DFT (r2SCAN) gives CaCu2Ge (P63/mmc, hexagonal) a net magnetization of 0.0 μB/atom.
PBE linear response gives Mn3Bi2 (Ibam, orthorhombic) (transition: Curie) a θCW (linear response) of -645 K.
DFT (PBE) predicts that HoCrB4 (Cmmm) has an incompressibility of 213 GPa.
r2SCAN+rVV10 predicts that CaMn3Te4 (Fdd2, orthorhombic) has a max. AM spin splitting of 0.42 eV, an average altermagnetic spin splitting of 0.111 eV and an E(lowest non-altermagnetic order) − E(lowest altermagnetic order) of 25.4 meV per magnetic atom.
DFT (r2SCAN) gives YMnZn (P-62m, hexagonal) an E_f of -0.2 eV/atom.
DFT (r2SCAN) gives trigonal kalsilite (KAlSiO4) a theoretical bandgap of 5.2 eV.
r2SCAN+rVV10 predicts that TlCd2Se3 (P1, triclinic) has a first-step O2 uptake by mass of 14.4 %.
DFT (r2SCAN) predicts that ZnCl2 (I41/amd) has a cell volume per atom of 22 A^3/atom. As measured, ZnCl2 (P21/c) has a volume of 25.33 Å³/atom (diffraction).
PBEsol+DMFT at 600 K with a fixed double counting gives TiMnPt (P4/nmm, tetragonal) (double counting: fixed, kelvin: 600) a DMFT magnetic-ion character of the band-edge states (lesser of the two edge values, 0 if there is no gap or a broad band defines it) of 0.0 %.
r2SCANh predicts that BaBi2HfO6 (R3, rhombohedral) has a cell volume per atom of 16 A^3/atom.
r2SCAN+rVV10 gives Bi2MnO4 (P21, monoclinic) a calculated density of 7.60 g cm⁻³ and a cohesive energy of the solid of 4.27 eV/atom.
hybrid DFT (HSE06) predicts that H3PO4 (phosphoric acid) (R3, rhombohedral) has a theoretical bandgap of 8.0 eV.
hybrid DFT (HSE06) gives Li2WO4-IV (C2/c) a theoretical smallest valence-to-conduction band separation at the same k-point of 5.58 eV.
r2SCAN+rVV10 gives LiH6AsO6 (P21, monoclinic) a net magnetization of 0.0 μB/atom.
r2SCAN+U gives MgNiRe2O6 (R3, rhombohedral) a net magnetization of 0.2 μB/atom.
DD-RSH-CAM with spin-orbit coupling gives chalcopyrite InGaP2 (I-42d) a theoretical excess of the smallest direct bandgap over the fundamental bandgap at the DD-RSH-CAM level of 0.00 eV.
r2SCAN+U predicts that Cs2FeO3 (Cmcm) has a max. atomic moment of 3.17 μ_B, a Js of 0.00 T and a ferromagnetic stabilization energy relative to the lowest competing magnetic order of -99 meV per magnetic atom.
DFT (r2SCAN) gives Li8Sr2Ga9 (R-3m, rhombohedral) a cell volume per atom of 19 A^3/atom.
DFT (PBE) gives CrMnPt6 (Fm-3m, cubic) an E_f of -0.3 eV/atom.
r2SCAN+U gives NiMnCrO4 (Imma, orthorhombic) (remark: the magnetic order is undecided) a max. atomic moment of 3.40 μ_B, a Js of 0.79 T and a ferromagnetic stabilization energy relative to the lowest competing magnetic order of -48.5 meV per magnetic atom.
DFT (r2SCAN) gives Ba2Si5N8 (R3m, rhombohedral) a cell volume per atom of 13 A^3/atom.
r2SCAN+rVV10 predicts that Bi6Cd3Te2Cl8 (C2/m) (no spin) has an E_f of -0.9 eV/atom.
DFT (r2SCAN) predicts that ScMgIn (F-43m) has a net magnetization of 0.0 μB/atom.
DFT (r2SCAN) gives CsCuF4 (I4/mcm, tetragonal) a calculated density of 3.84 g cm⁻³, a decomposition energy (negative if stable) of 65 meV/atom and a cohesive energy of the solid of 3.49 eV/atom.
r2SCAN+rVV10 gives NbVO4 (I41, tetragonal) a max. atomic moment of 1.46 μ_B, a Js of 0.35 T and a ferromagnetic stabilization energy relative to the lowest competing magnetic order of 13.7 meV per magnetic atom.
DFT (r2SCAN) predicts that MnNb4N5 (Cm) has a calculated density of 7.77 g cm⁻³, a decomposition energy (negative if stable) of 18 meV/atom, a cohesive energy of the solid of 6.47 eV/atom and a density of states at the Fermi energy of 0.15 per eV per atom.
DFT (PBE) predicts that HfTa2V6 (P-3m1) has a cell volume per atom of 16 A^3/atom.
DFT (PBE) gives LaNi2As2 (I4/mmm, tetragonal) a calculated density of 7.68 g cm⁻³, a decomposition energy (negative if stable) of 37 meV/atom, a cohesive energy of the solid of 4.77 eV/atom and a density of states at the Fermi energy of 0.50 per eV per atom.
hybrid DFT (HSE06) predicts that Ac2MnFeO6 (P-1, triclinic) has a net magnetization of 0.0 μB/atom.
DFT (r2SCAN) predicts that FeP2O7 (P21, monoclinic) has a calculated density of 3.11 g cm⁻³ and a cohesive energy of the solid of 5.13 eV/atom.
r2SCAN+rVV10 predicts that FeRh2O4(OH) (Imm2, orthorhombic) has an E_f of -1.2 eV/atom.
DFT (r2SCAN) gives UHfN2 (I41/amd, tetragonal) (remark: the magnetic order is undecided) a max. atomic moment of 1.32 μ_B, a Js of 0.39 T, an abs((N_↑ − N_↓)/(N_↑ + N_↓)) at EF of 7 % and a ferromagnetic stabilization energy relative to the lowest competing magnetic order of 1 meV per magnetic atom.